Simulation summary

When TiCa2SiO6 (Fm-3m) is measured, the volume is 10.17 Å³/atom (diffraction). With r2SCAN+D3(BJ), we obtain for TiCa2SiO6 (Fm-3m) a volume of 10.1 Å³/atom. Calculations on Al4N3Sb (P3m1) with vdW-DF-cx (remark: doubtful: the cells may differ in a second way, such as a distortion that only some of them made, so their differences needn't come from the stated change) yield a density of states within about 0.4 eV of the Fermi level of 0.117 states/eV per atom. With r²SCAN, we obtain for ordered NaCl0.75Br0.25 (I4/mmm) (remark: doubtful: it includes the strain energy of another functional's geometry) a formation energy of -2.04 eV/atom. Calculations on c-boron nitride (-2% (001) biaxial strain) with GGA-PBE yield an energy relative to the unstrained cell of 13.90 meV/atom and a mean in-plane stress, positive in tension of -18.85 GPa. Measurements on SnO2 (P42/mnm) find a band gap of 3.6 eV (300 K, optical). With GGA-PBE, we obtain for rutile tin dioxide (P42/mnm) (remark: doubtful) a calculated band gap of 0.63 eV. With LDA, we obtain for Bi10SnCu4 (R3m) (remark: doubtful: the cell's symmetry or starting geometry may have kept it from a lower structure) a volume of 34.4 Å³/atom. With GGA-PBEsol, we obtain for a 2D sheet of BiSnSbTe4 a lattice constant a of 4.331 Å, a mean distance to the nearest neighbour of 3.059 Å and a height between the outermost atoms of 11.10 Å. Calculations on AlNb4N5 (C2/m) (-2% (100) biaxial strain) with r²SCAN yield a longest distance from Al to its first shell of neighbours of 2.064 Å and a strain normal to the (100) plane of 2.358 %. With PET-OMat-S (machine-learned potential), we obtain for Ni5PtMn6 (P2/m) a shear modulus (Hill average) of 45.15 GPa and a Young's modulus (Hill average) of 124.6 GPa. When ZnTe (F-43m) is measured, the shear modulus is 23.5 GPa, the Young's modulus is 61.1 GPa and the Poisson's ratio is 0.31. With PET-OMat-S (machine-learned potential), we obtain for B1 zinc telluride a shear modulus (Hill average) of 27.20 GPa, a Young's modulus (Hill average) of 70.33 GPa, an elastic constant C11 of 103.8 GPa, an elastic constant C12 of 32.96 GPa, an elastic constant C44 of 22.78 GPa and a Poisson's ratio (Hill average) of 0.293. With GGA-PBEsol, we obtain for HfTi2O5 (Cm) a formation energy of -3.09 eV/atom. Calculations on NbZrSi2 (Pm) with MACE-MPA-0 (machine-learned potential) yield a bulk modulus of 170 GPa. With PET-OMAD-S (machine-learned potential), we obtain for AlC (P63/mmc) (remark: without LO-TO splitting) a highest zone-center phonon frequency of 659 cm-1. With HSE06@PBE, we obtain for ordered Ge0.5Si2.5N4 (I-4) (+4.5% (100) biaxial strain) a calculated smallest direct gap of 4.777 eV. With GGA-PBE, we obtain for GeSc2SeTe3 (Imm2) a density of 5.283 g/cm³, a mean distance to the nearest neighbour of 2.786 Å, a lattice constant a of 5.804 Å, a lattice constant b of 5.884 Å, a lattice constant c of 11.49 Å and a mean distance from the Sc site to its first shell of neighbours of 2.895 Å. Calculations on ordered BaZr0.5Ti0.5O3 (Pmm2) (+1% (001) biaxial strain) with GGA-PBE yield an energy relative to the unstrained cell of 2.427 meV/atom and a mean in-plane stress, positive in tension of 2.886 GPa. With PET-OMat-S (machine-learned potential), we obtain for PtNa2I6 (Fm-3m) a formation energy of -0.69 eV/atom. With CHGNet 0.3.0 (machine-learned potential), we obtain for OsSbSe (P21/c) (+1.6% (001) biaxial strain) an energy relative to the unstrained cell of 4.079 meV/atom and a mean in-plane stress, positive in tension of 2.024 GPa. Calculations on Al3PAs2 (I-4m2) with GGA-PBEsol yield a lowest optical phonon at the zone centre (negative if imaginary) of 88.48 cm⁻¹, a mean electronic relative permittivity of 9.149 and a long-wavelength refractive index (mean over directions) of 3.025. With rev-vdW-DF2, we obtain for ordered Sn0.5Si0.5P (R3m) (remark: doubtful) a hole mass (harmonic mean over directions) of 0.418 m_e. Calculations on MnN2O6 (Pa-3) (ε_[111] = -1%, uniaxial) with PET-OMat-S (machine-learned potential) yield an energy relative to the unstrained cell of 0.178 meV/atom and a uniaxial stress, positive in tension of -0.434 GPa. Calculations on Sn4As (I4/mmm) with LAK yield a density of states within about 0.2 eV of the Fermi level of 0.498 states/eV per atom. With PBE+D3(BJ), we obtain for CaCdCl4 (C2/m) (remark: without LO-TO splitting) a highest zone-center phonon frequency of 255 cm-1. With RPBE, we obtain for wurtzite beryllium telluride (P63mc) (+1.5% (0001) biaxial strain) an energy relative to the unstrained cell of 3.758 meV/atom and a mean in-plane stress, positive in tension of 1.870 GPa. Experimentally, unstrained KNiF3 (cubic, Pm-3m) has an ordered moment of 2.2 μB (for Ni, 4.2 K). Calculations on cubic perovskite KNiF3 (Pm-3m) (+3% biaxial strain in the (001) plane, other dimensions held) with vdW-DF-cx yield a largest spin moment on one atom of 1.566 μB. Calculations on AlNiCo2 (P-6m2) with MS2 yield a density of states within about 0.2 eV of the Fermi level of 0.700 states/eV per atom, a mean Fermi velocity of 2.929 10⁵ m/s, a spin polarisation near the Fermi level of -45.57 % and a largest spin moment on one atom of 1.573 μB. As measured, unstrained FeAsS (P21/c) has a volume of 14.62 Å³/atom (diffraction). With LDA, we obtain for arsenopyrite (iron arsenic sulfide) (-1% (100) biaxial strain) a volume of 13.4 Å³/atom. With r²SCAN, we obtain for VW2AlO8 (P2/c) a calculated gap between filled and empty bands at the mesh's k-points, which can be wider than the band gap (0 if under 0.1 eV) of 0.20 eV. Calculations on Ag5Eu (P6/mmm) (ε_biax = +1% in the (0001) plane, all other strains zero) with GGA-PBE yield a mean distance to the nearest neighbour of 2.940 Å, a shortest distance from Eu to its first shell of neighbours of 3.307 Å and a longest distance from Eu to its first shell of neighbours of 3.703 Å. Calculations on ordered GaTe0.25Se0.5S0.25 (R3m) (ε_biax = +2.4% in the (0001) plane, all other strains zero) with PBE+D3 yield a mean electron effective mass of 0.11 m_e. With PET-OMat-S (machine-learned potential), we obtain for ordered Sn0.6Ge0.2Si0.2 (R3m) a shear modulus (Hill average) of 27.21 GPa, a Young's modulus (Hill average) of 67.68 GPa, an elastic constant C11 of 84.21 GPa, an elastic constant C12 of 26.84 GPa, an elastic constant C13 of 20.13 GPa and an elastic constant C33 of 93.24 GPa. Calculations on Al4CdAs4S (R3m) with GGA-PBEsol yield a hole mass (harmonic mean over directions) of 0.276 m_e.